crystal	symmetry	system	measured	theory	remark	result
ZnCoBa2O2S2	P3m1	-	-	v2-sregTM	-	hole mass (harmonic mean over directions) 0.743 m_e; largest spin moment on one atom 2.457 μB
GeBiTe3	R-3	-	-	r2SCAN+D3(BJ)	-	hole mass (harmonic mean over directions) 0.500 m_e
Ga4P3Bi	I-42m	-	-	r2SCAN	-	hole mass (harmonic mean over directions) 0.148 m_e; median energy of the optical transitions 3.962 eV
chalcopyrite CuGaS2	I-42d	-0.75% uniaxial strain along [100]	unstrained CuGaS2 (I-42d): hole mass = 0.69 m_e (single crystal, Hall-effect analysis)	LDA	-	hole mass (harmonic mean over directions) 0.394 m_e
Zn4MgSe4Te	Imm2	-1.2% biaxial strain in the (001) plane	-	r2SCAN	doubtful	hole mass (harmonic mean over directions) 0.362 m_e
C2H8ZnN2O4Te2	P2_1/c	at 8 GPa	-	r2SCAN	doubtful	hole mass (harmonic mean over directions) 0.829 m_e
Mn2Mg2S3Se	Cm	+2% uniaxial strain along [001]	-	r2SCAN	-	hole mass (harmonic mean over directions) 0.980 m_e; largest spin moment on one atom 4.359 μB; energy relative to the unstrained cell 1.825 meV/atom; uniaxial stress, positive in tension 1.333 GPa
ordered MgAs0.5P3.5	P1	-	-	PBEsol	doubtful: the gap is so narrow that the bands may be inverted	hole mass (harmonic mean over directions) 0.312 m_e
KLiTlBi	R3m	-	-	MVS	-	hole mass (harmonic mean over directions) 0.383 m_e
perovskite cesium cadmium fluoride	-	-	-	r2SCAN	doubtful	hole mass (harmonic mean over directions) 1.084 m_e
Al4As3Sb	P-4m2	-	-	LDA	-	hole mass (harmonic mean over directions) 0.209 m_e
AgTlSiSe4	I-4	-	-	r2SCAN-L	doubtful	hole mass (harmonic mean over directions) 0.393 m_e
SnMgN2O8	C2/m	-	-	r2SCAN-L	doubtful	hole mass (harmonic mean over directions) 2.016 m_e
Nb6PbO16	Amm2	-	-	r2SCAN	doubtful	hole mass (harmonic mean over directions) 1.975 m_e
C8H12S4	P-1	at 0.5 GPa	-	HSE06+D3	doubtful	hole mass (harmonic mean over directions) 2.074 m_e
lutetium pyrosilicate	Fd-3m	-	Lu2Si2O7 (beta (type C), C2/m): Young's modulus = 198 GPa (ceramic, 300 K, nanoindentation)	PBEsol	-	hole mass (harmonic mean over directions) 1.317 m_e; shear modulus (Hill average) 146.3 GPa; Young's modulus (Hill average) 364.9 GPa; elastic constant C11 452.0 GPa; elastic constant C12 134.8 GPa
zinc cyanamide	P6_3/mmc	-	-	r2SCAN	doubtful	hole mass (harmonic mean over directions) 1.048 m_e
TaCa2ScO6	Fm-3m	on the lattice of ScPb2TaO6	-	HSE06	doubtful	hole mass (harmonic mean over directions) 1.277 m_e
InLaOSe2	P4/nmm	-	-	MGGAC	-	hole mass (harmonic mean over directions) 0.695 m_e
Co4AsP3O4	Cm	-	-	r2SCAN	doubtful	hole mass (harmonic mean over directions) 3.727 m_e
C6H11NSe5	P1	-	-	rVV10	doubtful	hole mass (harmonic mean over directions) 2.844 m_e
C2H7NS	Cc	at 3 GPa	-	r2SCAN+D3(BJ)	-	hole mass (harmonic mean over directions) 1.182 m_e
In2Ga4Te5Se	Cm	-	-	r2SCAN	-	hole mass (harmonic mean over directions) 0.391 m_e
As2SSe2	R-3m	-	-	r2SCAN+D3(BJ)	-	hole mass (harmonic mean over directions) 0.448 m_e
karrooite (magnesium dititanate)	-	+1.6% biaxial strain in the (010) plane, other dimensions held	-	PBEsol	doubtful	hole mass (harmonic mean over directions) 1.096 m_e
Hg4P2BrCl	I-4	-	-	r2SCAN	-	hole mass (harmonic mean over directions) 0.756 m_e
C10H8P3O6V	C2	-	-	r2SCAN+D3(BJ)	doubtful	hole mass (harmonic mean over directions) 3.981 m_e
VRb3SeTe3	R3m	on the lattice of Rb3NbSeTe3	-	PBEsol	-	hole mass (harmonic mean over directions) 0.765 m_e; elastic constant C11 13.96 GPa; elastic constant C12 8.76 GPa; elastic constant C13 8.13 GPa; elastic constant C33 21.04 GPa
Li2O	Pnma	-1.5% biaxial strain in the (100) plane	-	GLLB-SC	doubtful	hole mass (harmonic mean over directions) 1.715 m_e
Sr2TeSe2	I4/mmm	at 3 GPa	-	r2SCAN	-	hole mass (harmonic mean over directions) 0.523 m_e
tungsten diselenide	P-6m2	-3% biaxial strain in the (0001) plane	WSe2 (1H monolayer, P63/mmc): hole mass = 0.42 m_e (monolayer, doped, scanning SET compressibility)	rev-vdW-DF2	-	hole mass (harmonic mean over directions) 0.656 m_e; energy relative to the unstrained cell 28.14 meV/atom; mean in-plane stress, positive in tension -7.373 GPa
Al7P6Sb	Cm	-	-	PBEsol	-	hole mass (harmonic mean over directions) 0.345 m_e